DFT results

| compound | space group | case | functional | result | measured |
|---|---|---|---|---|---|
| MgRb2Br2Cl2 | I4/mmm, #139 | - | r²SCAN+rVV10 | cell volume per atom 29.9 Å³/atom | - |
| CoAsS3 | Pnma, #62 | - | r²SCAN+rVV10 | D_calc 4.40 g/cm3; energy above the convex hull of competing phases 35 meV per atom; cohesive energy of the solid 3.79 eV/atom | - |
| PtS2 | C2/m, #12 | - | r²SCAN+D4 | D_calc 7.55 g/cm3; energy above the convex hull of competing phases 114 meV per atom; N(E_F) 0.01 per eV per atom | PtS2 (hexagonal, P-3m1): density = 7.66 g/cm³ (powder) |
| Be2CaGeSi | I4mm, #107 | spin-paired calculation | DFT-r2SCAN | formation energy -0.27 eV/atom | - |
| Bi2Pt2Li3Na | P-4m2, #115 | - | DFT-r2SCAN | D_calc 9.77 g/cm3; cohesive energy of the solid 3.21 eV/atom; N(E_F) 0.30 per eV per atom | - |
| Sr2Ni2O3F2 | Fmmm | transition: Néel | r²SCAN fit to orders, mean field | mean-field Néel temperature T_N from energy mapping 1004 K | - |
| C5H11N | P21/c, #14 | - | r²SCAN+rVV10 | cell volume per atom 7.5 Å³/atom | volume = 8.03 Å³/atom (150 K, diffraction) |
| FeLi3N2 | I-42d, #122 | - | r²SCAN+rVV10 | cell volume per atom 8.9 Å³/atom | - |